DFT results

When Ba3RhSe5 (P6_3/mcm, No. 193) is calculated with r²SCAN, the formation energy is -1.5 eV/atom.
When CaRuO4 (P-1) is calculated with r²SCAN, the volume is 13 Å³/atom.
When ZrFe2Ge2 (I4/mmm, No. 139) is calculated with r²SCAN (remark: the magnetic order is undecided), the magnetic moment is 0.0 μB/atom.
We ran r²SCAN+rVV10 on WSi2O7 (P4bm, No. 100) and found that its formation energy is -2.7 eV/atom.
When CrV3O8 (P-1, No. 2) is calculated with r²SCAN+U fit to orders, the magnon bandwidth by the fit to orders is 201 meV, the Curie-Weiss temperature by the fit to orders is 128 K, the mean-field Curie temperature by the fit to orders is 214 K and the spin-wave stiffness by the fit to orders is 92 meV Å².
We ran r²SCAN on the beta-Mn-type Mo3Al2C (3 1 0) surface and found that its work function is 4.4 eV.
When Zn6Mn2As2Te5 (I-4m2, No. 119) is calculated with HSE06, the theoretical least direct gap is 1.38 eV and the theoretical band gap with spin-orbit coupling is 1.30 eV.
When Ag2ScRuO5 (Cm) is calculated with r²SCAN, the formation energy is -1.5 eV/atom.
When W3S7 (C2, No. 5) is calculated with r²SCAN+rVV10, the volume is 20 Å³/atom.
When Fe2Co2B (P4/nmm, No. 129) is calculated with r²SCAN, the formation energy is 0.0 eV/atom.
When Mg3Mn2N4 (Pmmn, No. 59) is calculated with HSE06, the theoretical band gap is 0.0 eV.
When LiY2O2N (R3m, No. 160) is calculated with r²SCAN+rVV10, the volume is 14 Å³/atom.
We ran r²SCAN on La2PtO5 (P4_2/m, No. 84) and found that its theoretical band gap is 1.8 eV.
When Al2MoTe4 (P21/m) is calculated with r²SCAN+rVV10, the theoretical band gap is 0.0 eV.
We ran PET-OMat, harmonic, on a structure that the potential relaxed and DFT didn't on Ru2IrO7 (Pnma, No. 62) and found that its lowest optical phonon at Γ (negative if imaginary) by a learned potential is 44 cm⁻¹, its highest phonon at Γ without the LO shift by a learned potential is 734 cm⁻¹, its lowest phonon among the waves that double the cell (negative if imaginary) by a learned potential is 27 cm⁻¹, its most imaginary phonon (negative, or 0 if there is none) by a learned potential is 0 cm⁻¹, its top of the phonon spectrum by a learned potential is 737 cm⁻¹ and its mean phonon frequency by a learned potential is 389 cm⁻¹.
When Lu2O3 (R-3c, No. 167) (no spin) is calculated with HSE06, the theoretical band gap is 5.9 eV. Measurements on Lu2O3 (Ia-3) find a band gap of 5.5 eV (optical edge).
When Pd5TlGe (P4/mmm, No. 123) is calculated with r²SCAN, the formation energy is -0.4 eV/atom.
When CaMgCoNi3 (R3m, No. 160) (double counting: fixed, bands: r2scan, kelvin: 600) is calculated with r²SCAN+DMFT at 600 K with a fixed double counting, paramagnetic, the paramagnet's gap by DMFT is 0.0 eV, the paramagnet's largest lasting local moment along one axis by DMFT is 0.53 μB and the largest instantaneous local moment along one axis by DMFT is 1.42 μB.
We ran r²SCAN on Ni3MoO6 (R3, No. 146) and found that its magnetic moment is 0.0 μB/atom.
We ran r²SCAN on CrAgAl2 (P4mm, No. 99) and found that its largest atomic moment is 3.18 μB, its magnetisation is 0.00 T, its size of the spin polarisation at Fermi level is 7 % and its lead of parallel spins over the best other order is -187 meV per magnetic atom.
When Fe2Sc2OF10 (Fmmm) is calculated with the RPA on the spins' coupling (on r²SCAN+U's orbitals), the lead of parallel spins by the RPA is -246 meV per magnetic atom.
We ran r²SCAN on PtSiO4 (Pnc2, No. 30) and found that its formation energy is -1.7 eV/atom.
We ran r²SCAN+rVV10 on Mo3Te5 (C2/m, No. 12) and found that its magnetic moment is 0.0 μB/atom.
We ran r²SCAN+U on CoMnO2 (Pna2_1, No. 33) and found that its largest atomic moment is 4.01 μB, its magnetisation is 0.46 T and its lead of parallel spins over the best other order is -111 meV per magnetic atom.
We ran PBEsol+DMFT at 600 K with a fixed double counting on Li5Ni4N4 (P-6m2, No. 187) and found that its magnetic ions' share of the states at the poorer edge of the gap by DMFT, taken as 0 if there is no gap or a wide band sets it is 0.00 %.
We ran HSE06 on NiInO3 (P21/c) and found that its theoretical band gap is 1.7 eV.
We ran r²SCAN on Ag2GaAlO4 (Pc) and found that its density is 5.93 g/cm³, its energy above competing phases is 90 meV/atom and its cohesive energy is 4.65 eV/atom.
When Cu3Co3Se8 (R-3m, No. 166) (double counting: fixed, bands: pbesol, kelvin: 600) is calculated with PBEsol+DMFT at 600 K with a fixed double counting, the magnetic ions' share of the states at the poorer edge of the gap by DMFT, taken as 0 if there is no gap or a wide band sets it is 0.00 %.
We ran the RPA on the bulk modulus (on r²SCAN's orbitals) on Zr2Ta3W (R-3m, No. 166) and found that its bulk modulus by the RPA is 169 GPa.
We ran GGA-PBEsol on LuScCr4Si4 (P4/mmm, No. 123) and found that its formation energy is -0.5 eV/atom.
When SnNb2SbO7F (P2_1, No. 4) is calculated with HSE06, the volume is 14 Å³/atom.
When I-Cu2WS4 (I-42m) is calculated with r²SCAN+D4, the theoretical band gap is 1.6 eV. In experiments on Cu2WS4 (I-42m), the band gap is 2.1 eV (powder, diffuse reflectance).